DFT results

Within DFT (r2SCAN), Pd₄Al₃Si (R3) is found to have a magnetic moment of 0.00 μB per atom.
Within DFT (r2SCAN), TbMgAg (P-62m) is found to have a bulk modulus of 62 GPa.
Within r2SCAN+U, β-Mn₂V₂O₇ is found to have a volume of 12.7 Å³ per atom. In the lab, it shows a volume of 12.85 Å³/atom (diffraction).
The (110) face of ordered ZnTe₀.₂₅Se₀.₇₅ (I-42m) (against: ZnTe) was studied in r2SCAN+rVV10, where its semilocal ionisation energy equals 5.78 eV and its semilocal electron affinity equals 4.04 eV.
The (001) face of ordered MoSe₀.₅S₁.₅ (P2₁/m) (slab: large) was studied in the study of adsorption in HSE06+D4 (starting from r2SCAN+rVV10's structures), where its adsorption energy of H by HSE06+D4 equals 1.65 eV.
The (010) face of CuAsTe (Pnma) was studied in DFT (r2SCAN), where its surface energy equals 0.39 J/m².
AgGaTe2 (I-42d) was studied in an optimally tuned hybrid (PBE-based, with a spin-orbit correction), where its computed excess of the least direct gap over the band gap, by the optimally tuned hybrid equals 0.00 eV.
Sr₂GaTaO₆ (I4/m) was studied in HSE06 (on a learned potential's structures, which DFT didn't relax again where its forces were small, with any size correction from that potential's own relaxations, and in HSE06's lattice), where its migration barrier for interstitial H in all three directions, by HSE06 equals 0.695 eV.
Within r2SCAN+rVV10, the (113) surface of SrGa2Te2Se2 (Cccm) is found to have a surface energy of 0.44 J/m².
The (111) surface of Ti3GeO8 (C222) was studied in DFT (r2SCAN), where its surface energy equals 0.83 J/m².
Within DFT (r2SCAN), Ba₂YMn₃O₈ (P4/mmm) is found to have a density of 6.18 g/cm³, an energy above competing phases of 14 meV/atom, a cohesive energy of 5.64 eV/atom and a states at Fermi level of 0.12 per eV per atom.
The (210) face of ScNi₃ (Pm-3m) was studied in DFT (r2SCAN), where its work function equals 3.89 eV.
Within r2SCAN+rVV10, Y2Co2Al (Immm) is found to have a bulk modulus of 86 GPa.
alpha-HgS was studied in G0W0@r2SCAN, where its computed excess of the least direct gap over the band gap by G0W0, before the exciton equals 0.03 eV.
ZrIrP (Pnma) was studied in DFT (r2SCAN), where its magnetic moment equals 0.00 μB per atom.
Within hybrid DFT (HSE06), half-Heusler HfNiSn is found to have a computed least direct gap of 1.50 eV and a computed band gap with spin-orbit coupling of 0.40 eV. As measured, it has a band gap of 0.49 eV (roughly, above 200 K, from the activation of conduction, on a single crystal).
Ag₂Ga₂Te₃Se (C2) was studied in hybrid DFT (HSE06), where its computed least direct gap equals 1.26 eV and its computed band gap with spin-orbit coupling equals 1.08 eV.
YPd₃Ga₂ (P6/mmm) was studied in DFT (r2SCAN), where its magnetic moment equals 0.00 μB per atom.
The (010) face of HoCo₂Ga₃ (Cmcm) was studied in DFT (r2SCAN) (remark: on (010), N next to Ho, H to Co and Ho), where its barrier to splitting adsorbed NH3 in r2SCAN equals 1.28 eV, its barrier to splitting gaseous NH3 in r2SCAN equals 0.27 eV and its transition-state energy for splitting NH3 in r2SCAN equals 0.268 eV.
Ti15IrSi16 (Cm) was studied in DFT (r2SCAN), where its magnetic moment equals 0.00 μB per atom.
Within DFT (r2SCAN), the (010) surface of TiSnO4 (Cmmm) is found to have a surface energy of 1.32 J/m².
Within r2SCAN+rVV10, ScSbSe₃ (P2₁/m) is found to have a volume of 26.9 Å³ per atom.
TlTi₈Nb₈Sb₇O₄₈ (P1) was studied in DFT (r2SCAN), where its volume equals 12.3 Å³ per atom.
Within DFT (r2SCAN), Cs₂PtC₂ (P-3m1) is found to have a density of 5.51 g/cm³, an energy above competing phases of -50 meV/atom and a cohesive energy of 4.63 eV/atom.
Within TASK, Lu3AlO6 (R-3) is found to have a computed excess of the least direct gap over the band gap in TASK of 0.13 eV.
Within hybrid DFT (HSE06), Ga₁₁CrSe₃₀ (P1) is found to have a computed band gap of 1.43 eV.
The (110) surface of Rb3PS4 (Pnma) was studied in r2SCAN+rVV10, where its surface energy equals 0.33 J/m².
Within r2SCANh, Ca₇CdTi₁₆O₄₀ (Fmm2) is found to have a computed band gap of 4.52 eV.
Within hybrid DFT (HSE06), ZrNF (P21/c) is found to have a magnetic moment of 0.00 μB per atom.
Ag₂GeSe₂S (Cmc2₁) was studied in r2SCAN+rVV10, where its density equals 5.54 g/cm³, its energy above competing phases equals 31 meV/atom and its cohesive energy equals 3.37 eV/atom.
SrTe₂ (I4/mcm) was studied in rev-vdW-DF2, where its computed band gap equals 0.17 eV.
Within r2SCAN+rVV10, the (100) face of ordered Bi₂Te₁.₅S₁.₅ (Cm) (remark: from the mean of two unlike faces) is found to have a semilocal electron affinity of 4.75 eV and a semilocal ionisation energy of 5.21 eV.